Computed values

## ordered Sn0.5Ge0.5S, atomically thin sheet
DFT (LDA) results
electron affinity: 4.04 eV

## ordered Hf0.6Zr0.4N (#166), neutral V_Hf defect (site 1 of 2), 40-atom cell, chemical potentials of the pure elements
DFT-PBEsol results
defect formation energy: 3.25 eV

## ordered In0.5GaAl0.5S3 (#146), neutral In_Ga defect (site 1 of 2), 30-atom cell, chemical potentials of the pure elements
DFT-PBE results
remark: doubtful: it includes the strain energy of another functional's geometry
defect formation energy: 0.58 eV

## Ti3CN2 (P-3m1), neutral C vacancy, 24-atom cell, from the pure elements
LAK results
remark: doubtful: it includes the strain energy of another functional's geometry
defect formation energy: 1.39 eV

## ordered Si0.5Ge0.5(001) surface (#62), 3.4 Å film with H-terminated surfaces
DFT-PBE results
surface energy relative to the bulk and H2 molecules: 0.186 J/m²

## Pb2SSe (R-3m), (11-20) surface, 8.5 Å film
DFT (r2SCAN) results
remark: doubtful: it includes the strain energy of another functional's geometry
surface energy: 0.32 J/m²

## Cr2Br3Cl3, sheet
DFT-PBEsol results
mean distance to the nearest neighbour: 2.383 Å
height between the outermost atoms: 2.941 Å
lattice constant a: 6.102 Å
lattice constant b: 10.60 Å
mean distance from Br to its 2 nearest neighbours: 2.472 Å
mean distance from Cl to its 2 nearest neighbours: 2.332 Å

## ordered InP0.5As0.5 (#156)
DFT-PBEsol results
calculated gap between filled and empty levels: 0.065 eV

## ordered In0.8Al0.2As0.2Sb0.8 (#8), Mg_In defect (site 1 of 4), 1-in-12 replacement
DFT (r2SCAN) results
lattice constant a: 7.791 Å
lattice constant b: 4.500 Å
lattice constant c: 18.73 Å
mean distance from the doped site to its 4 nearest neighbours: 2.771 Å
change in volume per atom: -0.684 %

## BiSbSe2Br2 (#11), As_Se defect (next to 3 Sb), 1-in-8 replacement
PBE+D3(BJ) results
lattice constant a: 8.458 Å
lattice constant b: 4.052 Å
lattice constant c: 9.988 Å
mean distance from the doped site to its 3 nearest neighbours: 2.727 Å
change in volume per atom: -0.808 %

## Co2Cu (#12)
DFT-PBE results
calculated band gap: 0.00 eV

## tantalum tetratelluride (TaTe4) (#124)
DFT-PBEsol results
density: 7.986 g/cm³
mean distance to the nearest neighbour: 2.866 Å
lattice constant a: 6.509 Å
lattice constant c: 6.786 Å
mean distance from Ta to its 8 nearest neighbours: 2.866 Å
experiment: a = 6.51, c = 6.81 Å (powder X-ray diffraction)

## BiSb3Se3Te3 (#1)
DFT-PBE results
calculated gap between filled and empty levels: 0.080 eV

## γ-germanium(IV) nitride, neutral V_Ge defect (4-fold site), 28 atoms per supercell
HSE06@PBE results
calculated gap between filled and empty levels: 1.280 eV

## barium manganese arsenide (BaMn2As2) (#139), (101) slab, 11.2 Å thick film
DFT-PBE results
remark: not the ground state
surface energy: 0.79 J/m²

## SrPd5 (P6/mmm), La substituting for Sr, 25% La
BLYP results
density of states within about 0.4 eV of the Fermi level: 0.812 states/eV per atom

## PbGeSi14 (P-42m), neutral Ge interstitial, 32-atom cell, from the pure elements
DFT-PBEsol results
defect formation energy: 2.17 eV

## In3PSb2 (Imm2)
DFT-PBEsol results
remark: doubtful
elastic Debye temperature: 218.7 K

## SnSi5(010) surface (#44), 11.9 Å film with H-terminated surfaces
r2SCAN+rVV10 results
electron affinity: 3.62 eV

## α-iron(110) surface, 11.9 Å thick film
RPBE results
work function: 4.63 eV
experiment: work function 5.05 eV (bcc, single crystal, (110) face)

## Ni2ZnCu(110) surface (#225), 6.0 Å thick film
DFT-PBEsol results
surface energy: 2.01 J/m²

## ordered MgSn0.5Si0.5O3 (#146)
rSCAN results
remark: doubtful: it includes the strain energy of another functional's geometry
energy of formation: -2.59 eV per atom

## aluminium phosphate (AlPO4) (#4), (001) slab, 9.0 Å thick film
DFT (r2SCAN) results
calculated smallest direct gap: 4.375 eV

## T′-phase lanthanum cuprate
DFT-PBE results
lattice constant a: 4.021 Å
lattice constant c: 12.68 Å
density: 6.567 g/cm³
mean distance to the nearest neighbour: 2.223 Å
shortest distance between two atoms: 2.010 Å
experiment: a = 3.81, c = 13.18 Å (tetragonal); La2CuO4 (Cmce): density 7.03 g/cm³ (single crystal, annealed in N2)

## ordered In0.5Ga0.5P (#160), Pb_In defect (site 2 of 2), biaxially strained by -1% in the (0001) plane ({111} in cubic notation), substituted fraction 1/8
DFT-PBE results
lattice constant a: 4.012 Å
lattice constant c: 40.48 Å
mean distance from the doped site to its 4 nearest neighbours: 2.663 Å
change in volume per atom: 1.077 %

## indium(III) phosphide (InP) (#119), neutral V_P defect, In-rich chemical potentials, 32 atoms per supercell, biaxial ε∥ = +2% in (001)
DFT-PBEsol results
remark: doubtful
defect formation energy: 2.20 eV

## rhombohedral aluminium fluoride
DFT-PBE results
lattice constant a: 5.053 Å
lattice constant c: 12.61 Å
experiment: a = 4.92 Å (hexagonal)

## D0c Pt3Al(101) surface, 6.7 Å thick film
PET-MAD-S 1.6 (machine-learned potential) results
surface energy: 1.75 J/m²

## CoNi(001) surface (#227), 6.9 Å thick film
rev-vdW-DF2 results
work function: 5.01 eV

## AlNbO4 (Cmmm)
HSE06@PBE results
calculated band gap: 3.39 eV

## manganese metastannate (MnSnO3) (#155)
rigid-ion Morse (force field) results
remark: not the ground state
volume: 12.0 Å³ per atom
experiment: MnSnO3 (R-3): volume 12.02 Å³/atom (diffraction)

## ordered W0.5Mo0.5S0.5Te1.5 (#156), Bi_Mo defect, 1-in-4 replacement
vdW-DF-cx results
remark: doubtful: it includes the strain energy of another functional's geometry
substitution energy: 3.19 eV